MgGeS3 in Pnma by SG4 => volume 17.8 Å³/atom
MgCdRh8Zn4Si2 in I4/mmm by DFT-HSE06 => volume 13.6 Å³/atom
zinc-blende CdS in F-43m by DFT-r2SCAN => volume 25.5 Å³/atom; vs measured: volume = 24.81 Å³/atom (diffraction)
WAs4 in C2/c by SevenNet-0 (machine-learned potential) (remark: doubtful: it relaxed to a cell whose proportions differ from the given one's by over 8%) => volume 20.0 Å³/atom